Simulation summary

[rev-vdW-DF2] hexagonal NbMoS₂Se₂ (P6̄m2), +1.5% biaxial strain in the (0001) plane: volume = 20.3 Å³ per atom
[DFT-PBE] rhombohedral SrCaF₄ (R3̄m), +1.5% biaxial strain in the (0001) plane: volume = 15.6 Å³ per atom
[DFT-PBE] trigonal TiSnSi₂O₈ (P3): volume = 19.5 Å³ per atom
[PBEsol+D3(BJ)] hexagonal AlBNP (P6̄m2): volume = 14.3 Å³ per atom
[MACE-MPA-0 (machine-learned potential)] orthorhombic BaPb (Cmcm): volume = 42.6 Å³ per atom
[SevenNet-0 (machine-learned potential)] SnS2 (I-42d), +2.4% biaxial strain in the (001) plane: volume = 31.2 Å³ per atom
[DFT-PBE] cubic AgAl₅Se₈ (F4̄3m), -3% biaxial strain in the (001) plane: volume = 24.1 Å³ per atom
[MACE-MPA-0 (machine-learned potential)] orthorhombic potassium stannate (Pnma), +4.5% biaxial strain in the (100) plane: volume = 20.0 Å³ per atom [expt.: unstrained K2SnO3 (Pnma): volume = 17.66 Å³/atom (diffraction)]
[PET-OMAD-S (machine-learned potential)] TaNb3N4 (P-6m2), +0.75% biaxial strain in the (0001) plane: volume = 10.8 Å³ per atom
[MACE-MPA-0 (machine-learned potential)] orthorhombic CuCdZnO₃ (Imm2) (remark: doubtful: it relaxed to a cell whose proportions differ from the given one's by over 8%): volume = 13.4 Å³ per atom
[PET-MAD-S 1.6+D3(BJ) (machine-learned potential)] monoclinic Mo₄S₅Se₃ (Cm), -2.4% biaxial strain in the (100) plane: volume = 18.1 Å³ per atom
[DFT (r2SCAN)] PbS2 (I4/mcm), +0.5% biaxial strain in the (100) plane: volume = 23.9 Å³ per atom
[PBE+D3] rhombohedral LiGeSi (R3m): volume = 18.5 Å³ per atom
[DFT-PBE] GeTiO3 (P4mm): volume = 13.3 Å³ per atom
[DFT-PBEsol] monoclinic Au₁₀InBi (C2), -1% biaxial strain in the (100) plane: volume = 18.2 Å³ per atom
[DFT (LDA)] rhombohedral AgSn (R3̄m): volume = 20.6 Å³ per atom
[SevenNet-0 (machine-learned potential)] orthorhombic NaLiTa₂O₆ (Amm2): volume = 12.6 Å³ per atom
[DFT-PBE] orthorhombic SnGe₃O₈ (Immm): volume = 10.5 Å³ per atom
[non-SCC DFTB (tight binding)] lonsdaleite (carbon), -3% biaxial strain in the (10-10) plane: volume = 5.4 Å³ per atom [expt.: unstrained C (P63/mmc): volume = 5.56 Å³/atom (diffraction)]
[DFT (r2SCAN)] bcc ruthenium: volume = 14.0 Å³ per atom [expt.: Ru (P63/mmc): volume = 13.55 Å³/atom (diffraction)]
[PET-OMat-S (machine-learned potential)] cubic V₄CN₃ (Pm3̄m), at 7.5 GPa: volume = 8.6 Å³ per atom
[revPBE] hexagonal Ga₃PAs₂ (P6₃mc): volume = 23.5 Å³ per atom
[LAK] hexagonal lutetium oxide (P6/mmm): volume = 17.1 Å³ per atom [expt.: Lu2O3 (I213): volume = 13.94 Å³/atom (diffraction)]
[DFT-PBE] Fe3Pd2BiAs (Fd-3m): volume = 16.3 Å³ per atom